DFT results

crystal & space group & case & functional & remark & result & experimental value \\
\hline
monoclinic WTa7 intermetallic & No. 10 & - & PBEsol & - & density 17.32 g/cm³; mean distance to the nearest neighbour 2.798 Å; lattice constant a 2.826 Å; lattice constant b 9.235 Å; lattice constant c 5.407 Å; β of the conventional cell 99.88 ° & - \\
CdZnSc4O8 & F-43m & - & PBEsol & - & density 4.682 g/cm³; mean distance to the nearest neighbour 2.073 Å; lattice constant a 8.832 Å; mean distance from the Sc site to its 6 nearest neighbours 2.105 Å & - \\
hexagonal indium gallium oxide (InGaO3) & No. 194 & - & PBE & - & density 6.429 g/cm³; mean distance to the nearest neighbour 2.017 Å; lattice constant a 3.369 Å; lattice constant c 12.22 Å; mean distance from the Ga site to its 5 nearest neighbours 1.963 Å & a = 3.31, c = 12.039 Å (diffraction) \\
cubic ZnGd intermetallic & No. 221 & - & LDA & - & density 8.680 g/cm³; mean distance to the nearest neighbour 3.024 Å; lattice constant a 3.492 Å; mean distance from the Zn site to its 8 nearest neighbours 3.024 Å & density = 7.923 g/cm³ (CsCl type, powder, 302 K, X-ray diffraction), a = 3.604 Å (CsCl-type cubic, 300 K, powder XRD) \\
rhombohedral In2PAs & No. 166 & - & PBEsol & - & density 6.489 g/cm³; mean distance to the nearest neighbour 2.758 Å; lattice constant a 3.911 Å; lattice constant c 19.44 Å; mean distance from the In site to its 6 nearest neighbours 2.780 Å & - \\
NaCu3O2 & R-3m & - & PBEsol & - & density 4.718 g/cm³; mean distance to the nearest neighbour 1.888 Å; lattice constant c 8.312 Å; mean distance from the Na site to its 2 nearest neighbours 2.191 Å & - \\
orthorhombic Ni3Zn3GaBi intermetallic & No. 38 & - & PBEsol & - & density 9.333 g/cm³; mean distance to the nearest neighbour 2.500 Å; lattice constant a 4.090 Å; lattice constant b 5.498 Å; lattice constant c 10.30 Å; mean distance from the Bi site to its 12 nearest neighbours 2.824 Å & - \\
cubic ytterbium titanium oxide (Yb2Ti2O7) & No. 227 & +4.5% biaxial strain in the (001) plane & PBEsol & - & density 7.053 g/cm³; mean distance to the nearest neighbour 2.035 Å; shortest distance from Ti to its first shell of neighbours 1.967 Å; longest distance from Ti to its first shell of neighbours 1.997 Å; strain normal to the (001) plane -2.861 % & unstrained Yb2Ti2O7 (Fd-3m): density = 7310 kg/m³ \\
monoclinic titanium bismuth iron oxide (TiBiFe2O6) & No. 12 & - & PBEsol & not the ground state & density 6.423 g/cm³; mean distance to the nearest neighbour 1.846 Å; lattice constant a 6.605 Å; lattice constant b 6.180 Å; lattice constant c 6.605 Å; β of the conventional cell 117.0 ° & - \\
rhombohedral tin zinc oxide (SnZnO2) & No. 160 & - & r2SCAN & - & density 6.018 g/cm³; mean distance to the nearest neighbour 2.062 Å; lattice constant a 3.271 Å; lattice constant c 38.62 Å; mean distance from the Sn site to its 4 nearest neighbours 2.345 Å & - \\
GeZr3O8 & R-3m & - & PBEsol & - & density 6.300 g/cm³; mean distance to the nearest neighbour 2.119 Å; lattice constant a 3.546 Å; lattice constant c 34.44 Å; mean distance from the Ge site to its 8 nearest neighbours 2.095 Å & - \\
orthorhombic ScB2P3 & No. 63 & - & rev-vdW-DF2 & - & density 3.124 g/cm³; mean distance to the nearest neighbour 1.969 Å; lattice constant a 3.312 Å; lattice constant b 20.81 Å; lattice constant c 4.920 Å; mean distance from the Sc site to its 3 nearest neighbours 2.501 Å & - \\
cubic erbium arsenide (ErAs) & No. 216 & - & PBE & - & density 5.907 g/cm³; mean distance to the nearest neighbour 2.807 Å; lattice constant a 6.482 Å; shortest distance from Er to another atom 2.807 Å & - \\
hexagonal nickel bismuth antimonide (Ni2BiSb) & No. 187 & - & PBE & - & density 9.888 g/cm³; mean distance to the nearest neighbour 2.606 Å; lattice constant a 4.067 Å; lattice constant c 5.254 Å; mean distance from the Ni site to its 8 nearest neighbours 2.675 Å & - \\
trigonal TaAsBr & No. 164 & - & PBE+D3(BJ) & - & density 9.188 g/cm³; mean distance to the nearest neighbour 2.630 Å; lattice constant a 3.320 Å; lattice constant c 25.42 Å; mean distance from the As site to its 6 nearest neighbours 2.760 Å & - \\
orthorhombic cobalt nickel germanide (CoNiGe2) & No. 31 & - & PBE & - & density 8.097 g/cm³; mean distance to the nearest neighbour 2.343 Å; lattice constant a 3.406 Å; lattice constant b 5.318 Å; lattice constant c 5.954 Å; mean distance from the Ge site to its 8 nearest neighbours 2.524 Å & - \\
tetragonal lead zirconium tin oxide (Pb2ZrSnO6) & No. 123 & - & PBE & - & density 8.347 g/cm³; mean distance to the nearest neighbour 2.241 Å; lattice constant a 5.857 Å; lattice constant c 4.178 Å; mean distance from the Sn site to its 6 nearest neighbours 2.068 Å & - \\
orthorhombic yttrium scandium indium nitride (YScIn2N4) & No. 74 & Imma order with 62% unlike pairs & PBEsol & - & density 6.896 g/cm³; mean distance to the nearest neighbour 2.308 Å; lattice constant a 6.648 Å; lattice constant b 9.284 Å; lattice constant c 6.547 Å & - \\
trigonal lutetium yttrium aluminum oxide (LuYAl2O6) & No. 164 & - & PBE & - & density 5.873 g/cm³; mean distance to the nearest neighbour 1.941 Å; lattice constant a 3.430 Å; lattice constant c 11.48 Å; mean distance from the Lu site to its 6 nearest neighbours 2.222 Å & - \\
trigonal Mn2HgSeTe2 & No. 156 & - & PBEsol & not the ground state & density 6.030 g/cm³; mean distance to the nearest neighbour 2.642 Å; lattice constant a 4.382 Å; lattice constant c 10.68 Å; mean distance from the Mn site to its 4 nearest neighbours 2.655 Å & - \\
trigonal Ge2InScTe5 & No. 164 & - & rev-vdW-DF2 & - & density 5.977 g/cm³; mean distance to the nearest neighbour 2.875 Å; lattice constant a 4.148 Å; lattice constant c 35.17 Å; mean distance from the Sc site to its 6 nearest neighbours 2.941 Å & - \\
Cu2SnTe3 & Cc & - & PBE & - & density 5.869 g/cm³; mean distance to the nearest neighbour 2.633 Å; lattice constant a 7.582 Å; lattice constant b 13.11 Å; lattice constant c 7.598 Å; β of the conventional cell 109.6 ° & Cu2SnTe3 (tetragonal): density = 6.21 g/cm³ \\
rhombohedral strontium mercury bromide (SrHgBr3) & No. 161 & - & PBEsol & - & density 5.110 g/cm³; mean distance to the nearest neighbour 2.992 Å; lattice constant a 7.477 Å; lattice constant c 21.26 Å; mean distance from the Br site to its 4 nearest neighbours 3.040 Å & - \\
Ga4C & P-43m & - & rev-vdW-DF2 & - & density 5.911 g/cm³; mean distance to the nearest neighbour 2.052 Å; lattice constant a 4.340 Å; mean distance from the C site to its 4 nearest neighbours 2.052 Å & - \\
orthorhombic GaAlNSb & No. 25 & - & PBE & - & density 5.085 g/cm³; mean distance to the nearest neighbour 2.158 Å; lattice constant a 3.259 Å; lattice constant b 4.049 Å; lattice constant c 5.753 Å; mean distance from the N site to its 4 nearest neighbours 2.026 Å & - \\
Hf3SiO8 & C2/m & - & PBE & - & density 8.254 g/cm³; mean distance to the nearest neighbour 1.935 Å; β of the conventional cell 90.31 ° & - \\
PdAu2InSn & P3m1 & - & PBE & - & density 11.27 g/cm³; mean distance to the nearest neighbour 2.774 Å; lattice constant a 4.635 Å; lattice constant c 5.811 Å; mean distance from the Pd site to its 6 nearest neighbours 2.921 Å & - \\
monoclinic Fe4CoMn intermetallic & No. 6 & - & PBEsol & - & density 8.627 g/cm³; mean distance to the nearest neighbour 2.407 Å; lattice constant a 2.408 Å; lattice constant b 3.938 Å; lattice constant c 6.846 Å; β of the conventional cell 90.04 ° & - \\
rhombohedral sodium tantalum niobium oxide (Na2TaNbO6) & No. 146 & - & PBEsol & - & density 5.808 g/cm³; mean distance to the nearest neighbour 2.020 Å; lattice constant a 5.492 Å; lattice constant c 13.65 Å; mean distance from the Na site to its 6 nearest neighbours 2.505 Å & - \\
TlGaSSe & P-6m2 & - & PBE+D3(BJ) & - & density 6.162 g/cm³; mean distance to the nearest neighbour 2.550 Å; lattice constant a 3.855 Å; lattice constant c 16.13 Å; mean distance from the Tl site to its 4 nearest neighbours 2.716 Å & - \\
alpha-cristobalite GeO2 & P41212 & - & PBE & - & density 3.662 g/cm³; lattice constant a 5.097 Å & a = 4.99, c = 7.06 Å (α-cristobalite type); GeO2 (phase not stated): density = 4.25 g/cm³ \\
beta-Ag3VO4 & - & - & r2SCAN & - & density 6.002 g/cm³; mean distance to the nearest neighbour 1.946 Å; lattice constant a 4.973 Å; lattice constant c 9.813 Å; mean distance from the Ag site to its 4 nearest neighbours 2.318 Å & - \\